DFT results

antiperovskite Mn3NZn
functional: r²SCAN
a-axis lattice constant: 3.956 Å
crystal density: 6.549 g/cc
average nearest-neighbor distance: 2.142 Å
measured: a = 3.902 Å (diffraction)

Bi4GeTe7 (No. 164), -3% isotropic strain within the (0001) plane
functional: r2SCAN+rVV10
a-axis lattice constant: 4.228 Å
c: 25.20 Å
crystal density: 7.668 g/cc
average nearest-neighbor distance: 3.028 Å
d_min(Te–first shell): 2.963 Å
largest Te–ligand distance in the first coordination shell: 3.244 Å
measured: unstrained Bi4GeTe7 (hexagonal, P-3m1): density = 7.61 g/cm³; unstrained Bi4GeTe7 (trigonal, P-3m1): a = 4.351 Å